r2SCAN meta-GGA predicts that Ti3Co2Si3 in Cmcm (+2.4% uniaxial strain along [010], other dimensions held) has a mean nearest-neighbour distance of 2.369 Å, a minimum first-shell coordination distance d$_{min}$ of Co of 2.217 Å and a longest Co–neighbour distance in the first coordination sphere of 2.342 Å.
HSE06 hybrid DFT gives Zn$_3$Ir$_5$ in Cmmm, no. 65 (remark: doubtful: it includes the strain energy of another functional's geometry) a ΔH$_f$ of 0.0 eV atom⁻¹.
LAK predicts that Bi2O2Se in I4/mmm (+1.5% shear strain between [001] and [100]) has a calculated band-gap energy of 0.9 eV.
HSE06 hybrid DFT gives Al3PAs2 in Immm a volume per atom of 17 Å3/atom.
HSE06 hybrid DFT predicts that MnB4 in Immm (spins up-up-down) (remark: doubtful: it includes the strain energy of another functional's geometry) has a relative total energy (ferromagnetic start = 0) of -17.21 meV per Mn atom.
HSE06 hybrid DFT gives ordered Rb$_{0.5}$K$_{0.5}$P$_3$ in P4/mcc, no. 124 a density ρ of 1.918 g/cm^3, a mean nearest-neighbour distance of 2.359 Å, an a-axis lattice constant of 7.781 Å and a c of 8.876 Å.
evGW0@r2SCAN gives TaLi$_7$O$_6$ in R3, no. 146 a calculated direct band gap of 7.629 eV.
GGA-PBEsol predicts that In$_4$AuNi$_3$Sr$_4$ in Pm, no. 6 has a ΔH$_f$ of -0.4 eV atom⁻¹.
GGA-PBEsol predicts that indium phosphide in Pm$\bar{3}$m, no. 221 has a volume per atom of 19 Å3/atom. When InP (F-43m) is measured, the volume is 25.03 Å³/atom (diffraction).
GW (G0W0 from r2SCAN) gives ordered Ge$_{1.5}$Si$_{1.5}$N$_4$ in R3, no. 146 ((0001) in-plane biaxial strain of +1.5%) a calculated band-gap energy of 4.6 eV.
r2SCAN-L predicts that InFeLa$_3$ in Pm$\bar{3}$m, no. 221 (remark: doubtful: it includes the strain energy of another functional's geometry) has a ΔH$_f$ of -0.2 eV atom⁻¹.
GGA-PBEsol gives Hf3ZrO8 in Amm2 (+2% biaxial strain in the (001) plane) (remark: without LO-TO splitting) a top zone-centre optical mode of 644 1/cm.
DFT-LDA gives BaAg2Ga3 in P6/mmm (remark: doubtful: it includes the strain energy of another functional's geometry) a ΔH$_f$ of -0.3 eV atom⁻¹.
SevenNet-l3i5+D3(BJ) (machine-learned potential) gives anticotunnite lithium oxide ((100) in-plane biaxial strain of -1.5%) a volume per atom of 7 Å3/atom. Experimentally, unstrained Li2O (Fm-3m) has a volume of 8.18 Å³/atom (diffraction).
r2SCAN meta-GGA predicts that AlCo$_2$Si in Fm$\bar{3}$m, no. 225 (AFM, alternating (110) planes) has a calculated band-gap energy of 0.0 eV.
r2SCAN meta-GGA predicts that Ta2W5 in C2/m (+2% biaxial strain in the (001) plane) has a longest Ta–neighbour distance in the first coordination sphere of 3.257 Å and a strain component in the direction normal to (001) of -1.586 %.
HSE06+D3 gives C5N4 in R3c (at 3 GPa) (remark: doubtful) a directional harmonic mean hole mass ⟨1/m$_h$*⟩⁻¹ of 2.389 m_0.
HSE06 hybrid DFT gives WOBr$_2$I$_2$ in P1, no. 1 (remark: doubtful) a directional harmonic mean hole mass ⟨1/m$_h$*⟩⁻¹ of 0.581 m_0.
MACE-MPA-0 (machine-learned potential) predicts that Sc3CoCu2 in P4/mmm has a G$_H$ of 42.84 GPa, a VRH Young's modulus of 110.6 GPa, an elastic tensor component C$_{11}$ of 147.5 GPa, an elastic tensor component C$_{12}$ of 55.32 GPa, an elastic tensor component C$_{13}$ of 61.18 GPa and an elastic tensor component C$_{33}$ of 142.0 GPa.
rSCAN predicts that SbSeBr in P3m1 (P3m1 order with 38% unlike pairs) (remark: doubtful: it includes the strain energy of another functional's geometry) has an energy relative to the ordered P63mc structure of 3.128 meV per atom.
OFR2 predicts that Fe$_7$Hf$_2$ in C2/m, no. 12 has a DOS within ~0.2 eV of E$_F$ of 0.715 states/eV per atom, a spin polarization near the Fermi level of -11.87 % and a maximum spin magnetic moment on a single atom of 2.275 μB.
GGA-PBEsol gives Ni$_2$PtCo$_6$ in P$\bar{3}$m1, no. 164 a net spin moment of 1.3 μB per atom.
HSE06 hybrid DFT gives IrTiY$_2$Si$_2$ in P$\bar{4}$m2, no. 115 a net spin moment of 0.2 μB per atom.
GGA-PBEsol gives HfN in P63/mmc (-2.25% uniaxial strain along [0001]) a DOS within ~0.2 eV of E$_F$ of 0.234 states/eV per atom, a strain energy per atom of 10.34 meV per atom and a tension-positive uniaxial stress of -12.64 GPa.